First-principles data

At the PBEsol level, Ba3AlAs3 [Cmce] (+4.5% biaxial strain in the (001) plane, other dimensions held) shows a CBM effective mass of 0.68 mₑ.
According to PBE, Zr2Co2PSb [R3m] has a CBM effective mass of 2.17 mₑ.
At the LDA level, ordered Mg0.2Zn0.8S [R3m] (at 4 GPa) shows a CBM effective mass of 0.19 mₑ.
At the PBE level, VNbO5 [Pm] (+1.6% biaxial strain in the (001) plane) (remark: doubtful) shows a CBM effective mass of 1.03 mₑ.
At the PBEsol level, Zn3InGaO6 [R3m] shows a CBM effective mass of 0.18 mₑ. Experimentally, Zn3InGaO6 (R-3m) has an electron mass of 0.2 m_e (Seebeck coefficient against carrier density).
At the PBE level, cubic PbTiO3 [Pm-3m] (remark: doubtful) shows a CBM effective mass of 0.70 mₑ.
At the vdW-DF-C09 level, ordered W0.5Mo0.5O3 [Amm2] (+1.12% shear strain between [010] and [001]) (remark: doubtful) shows a CBM effective mass of 0.38 mₑ.
According to rev-vdW-DF2, ScAlBN3 [P3m1] has a CBM effective mass of 0.77 mₑ.
According to vdW-DF2, mercurous sulphate [P2/c] (-2% biaxial strain in the (001) plane) has a CBM effective mass of 0.33 mₑ.
According to LDA, Ga2AlBN4 [Pm] (on the lattice of In2AlBN4) has a CBM effective mass of 0.22 mₑ.
At the PBEsol level, ScCu2GaO4 [C2/m] shows a CBM effective mass of 0.48 mₑ.
At the PBEsol level, Cs2PbGeI6 [Fm-3m] (+3% biaxial strain in the (001) plane, other dimensions held) shows a CBM effective mass of 0.14 mₑ.